Simulation summary

ZrWN2 (space group #166); PET-OMAD-S (machine-learned potential); cell volume per atom 11 Å³ per atom
Cu2InGaO4 (space group #10), -3% uniaxial strain along [100]; DFT (LDA); cell volume per atom 12 Å³ per atom
MnFeAs (space group #129), +3% uniaxial strain along [110]; DFT-PBE; cell volume per atom 14 Å³ per atom; vs experiment: unstrained MnFeAs (P4/nmm): volume = 14.00 Å³/atom (diffraction)
TiMoCu6 (space group #25); AM05; cell volume per atom 12 Å³ per atom
InSbSeTe2 (space group #160); PET-OMat-S+D3(BJ) (machine-learned potential); cell volume per atom 29 Å³ per atom
EuPd2Si (space group #62); PBE+U; cell volume per atom 19 Å³ per atom
SnGe (space group F-43m); WC; cell volume per atom 29 Å³ per atom
Ga4As3Sb (space group #8); SevenNet-l3i5+D3(BJ) (machine-learned potential); cell volume per atom 24 Å³ per atom